At the DFT (r2SCAN) level, KCd(CO₃)F (P6̄, #174) shows a volume of 14 Å³/atom. Experimentally, KCd(CO3)F (P-6m2) has a volume of 14.44 Å³/atom (293 K, diffraction).
According to PBEsol, quasi-harmonic to first order, the yttrium aluminum germanide Y₂AlGe₂ (P4/mbm, #127) has a mean linear thermal expansion at 300 K by PBEsol of 14.9 10⁻⁶/K, a mean linear thermal expansion from 300 to 1000 K by PBEsol of 15.9 10⁻⁶/K, a mean Grüneisen parameter at 300 K by PBEsol of 1.88 and a thermal pressure coefficient at 300 K by PBEsol of 3.61 MPa/K.